Cs$_2$SrCaI$_6$ (space group Fm$\bar{3}$m) was studied in BEEF-vdW, where its volume equals 52.3 Å³/atom.

NaHTe (space group C2) was studied in PET-OMAD-S (machine-learned potential), where its lowest optical phonon at the zone centre (negative if imaginary) equals 32.14 cm⁻¹.

Within DFT-HSE06, Ag$_2$InBS$_4$ (space group I$\bar{4}$) ((001) biaxial strain, ε = +2%) is found to have a calculated smallest direct gap of 2.360 eV.

Within DFT-HSE06, γ-dicalcium silicate (space group Pnma) is found to have a calculated band gap of 5.95 eV.

damiaoite (PtIn$_2$) (+2.4% biaxial (111) strain at constant perpendicular cell length) was studied in DFT-r2SCAN, where its lowest optical phonon at the zone centre (negative if imaginary) equals 116.7 cm⁻¹.

CuCo$_2$Ni$_2$ (space group C2/m) was studied in DFT-HSE06 (remark: doubtful: the cell isn't fully relaxed), where its calculated band gap equals 0.00 eV.

tantalum tetratelluride (space group P4/mcc) (ε_[001] = -0.8%, uniaxial) was studied in HISS+SOC, where its volume equals 29.1 Å³/atom. When unstrained TaTe4 (P4cc) is measured, the volume is 28.89 Å³/atom (diffraction).

Within HISS, TiPtAu (space group P4/nmm) is found to have a density of states within about 0.2 eV of the Fermi level of 0.248 states/eV per atom.

KTlSn$_2$Br$_6$ (space group R3) was studied in DFT-r2SCAN, where its lowest optical phonon at the zone centre (negative if imaginary) equals 28.25 cm⁻¹.

HfGeO4 (space group I-4m2) was studied in DFT-PBEsol, where its mean electronic relative permittivity equals 4.279, its long-wavelength refractive index (mean over directions) equals 2.069 and its birefringence (extraordinary less ordinary index) equals 0.012.

In$_4$Ga$_2$NPSb$_4$ (space group Pmm2) was studied in DFT-PBEsol, where its energy of formation equals 0.03 eV/atom.

AgNi2Au2Sn (space group Imm2) was studied in WC (remark: doubtful: the cell and its end members may not have kept one structure), where its energy of mixing from AgNi4Sn and AgAu4Sn in the F-43m structure equals 37.74 meV/atom.